At the r2SCAN level, HfV2O7 (hafnium pyrovanadate) (P6_3/mmc, No. 194) shows a volume of 19.6 Å³ per atom. In experiments on HfV2O7 (Pa-3), the volume is 16.77 Å³/atom (diffraction).